DFT-r2SCAN predicts that NbTa2N3 (space group #155) has a computed band gap Eg of 0.0 eV.

PBE0 predicts that ordered Hf0.5Ti0.5SnS4 (space group #12) has a computed band gap Eg of 1.5 eV.

HSE06@PBE gives LaRbO2 (space group #166) a computed band gap Eg of 5.0 eV.

DFT-PBEsol predicts that a (11-20) slab of Al2NP (space group #156) (thickness t = 6.9 Å) has a computed band gap Eg of 1.5 eV.

HSE06@PBE gives Cs2PbCdBr5Cl (space group P4/mmm) a computed band gap Eg of 2.2 eV.

r2SCAN+D3(BJ) gives a 2D sheet of γ-InSe (space group #160) (N = 2 layers) a computed band gap Eg of 1.4 eV. Measurements on InSe (layered, R3m) find a band gap of 1.25 eV (few layers, 300 K, photocurrent spectroscopy).

DFT-PBE gives the (100) surface of SnSi (space group Pmma) (4.2 Å film, hydrogen-capped) a computed band gap Eg of 0.3 eV.

DFT-r2SCAN predicts that a (10-10) slab of ordered W0.5Mo0.5N (space group #164) (thickness t = 9.8 Å) has a computed band gap Eg of 0.0 eV.

vdW-DF-cx predicts that the (001) surface of GeSi2 (space group C2/m) (3.8 Å film, hydrogen-capped) has a computed band gap Eg of 2.0 eV.

DFT-PBE predicts that the (110) surface of BN (space group F-43m) (5.1 Å film) has a computed band gap Eg of 2.6 eV. In the lab, bulk BN (zincblende, F-43m) shows a band gap of 6.4 eV (300 K).

vdW-DF-C09 gives a film with its surfaces parallel to the (001) planes of ordered PtGe0.5Si0.5 (film thickness ~11 Å, plane indexed on the ordered lattice, Sn replacing the outermost Si atoms) a computed band gap Eg of 0.0 eV.

DFT-PBEsol gives TiLuN2 (space group #123) a computed band gap Eg of 0.0 eV.

DFT-r2SCAN predicts that a (110) slab of L10 NiCo (space group #123) (thickness t = 6.9 Å) has a computed band gap Eg of 0.0 eV.

DFT-PBE predicts that a (010) slab of AgAuNi2 (space group #12) (thickness t = 4.2 Å) has a computed band gap Eg of 0.0 eV.

DFT (LDA) gives Al2InNP2 (space group Pm) (remark: doubtful: the gap is so narrow that the bands may be crossed or inverted) a computed band gap Eg of 0.1 eV.

DFT-r2SCAN gives a (10-10) slab of hcp Sr (space group #194) (thickness t = 3.6 Å) a computed band gap Eg of 0.0 eV. In experiments on bulk Sr (fcc, Fm-3m), the band gap is 0 eV (a metal, no gap).

LAK gives a (100) slab of SiO2 (space group #33) (thickness t = 5.1 Å) a computed band gap Eg of 6.1 eV. In experiments on bulk SiO2 (amorphous, fused silica), the band gap is 9.0 eV (298 K).

DFT-r2SCAN gives a 2D sheet of Bi2Te2S (space group #166) (layer count 1) a computed band gap Eg of 1.2 eV. In the lab, bulk Bi2Te2S (R-3m) shows a band gap of 0.22 eV (polycrystal, from the Seebeck coefficient against temperature).

DFT-r2SCAN predicts that a film with its surfaces parallel to the (10-10) planes of AlGaInAs3 (film thickness ~7 Å, plane indexed on the ordered lattice, Sb replacing the outermost As atoms) has a computed band gap Eg of 0.4 eV.

DFT-PBEsol predicts that a (0001) slab of PbMgLi2 (space group #194) (thickness t = 8.6 Å) has a computed band gap Eg of 0.0 eV.

HSE06@PBE predicts that a (11-20) slab of Ge2Si (space group #156) (slab thickness 7.9 Å, H-passivated) has a computed band gap Eg of 1.8 eV.

HSE06@PBE predicts that GeSiN2O (space group Cc) has a computed band gap Eg of 5.4 eV.

vdW-DF gives ordered InTe0.5Se0.25S0.25 (space group #6) a computed band gap Eg of 0.2 eV.

DFT-PBEsol predicts that Na2TiMoO6 (space group R3) has a computed band gap Eg of 2.0 eV.

HSE06@PBE gives a (10-10) slab of ordered Ge0.75Si0.25 (space group #186) (slab thickness 6.9 Å, H-passivated) a computed band gap Eg of 1.7 eV.

DFT-PBEsol predicts that a film with its surfaces parallel to the (0001) planes of Pb (~12 Å thick, outermost Pb replaced by Ge) has a computed band gap Eg of 0.0 eV.

DFT-PBE gives a (10-10) slab of VSc2N3 (space group #164) (thickness t = 10.5 Å) a computed band gap Eg of 0.0 eV.

HSE06@PBE predicts that ordered Mg0.5Zn0.5SiO3 (space group #146) has a computed band gap Eg of 6.3 eV.

PBEsol+D4 predicts that a (110) slab of ordered Zn0.5Cd0.5O (space group #123) (thickness t = 11.5 Å) has a computed band gap Eg of 0.0 eV.

HSE06@PBE gives the (11-20) surface of InGaP2 (space group P3m1) (4.0 Å film) a computed band gap Eg of 2.6 eV. Experiment gives bulk In0.5Ga0.5P (alloy) a band gap of 1.99 eV (13 K, direct).

r2SCAN+D3(BJ) gives a 2D sheet of GeSSe (space group #156) (layer count 1) a computed band gap Eg of 0.4 eV.

HSE06+D3(BJ) predicts that a (11-20) slab of ordered AlP0.75As0.25 (space group #160) (thickness t = 7.9 Å) has a computed band gap Eg of 2.0 eV.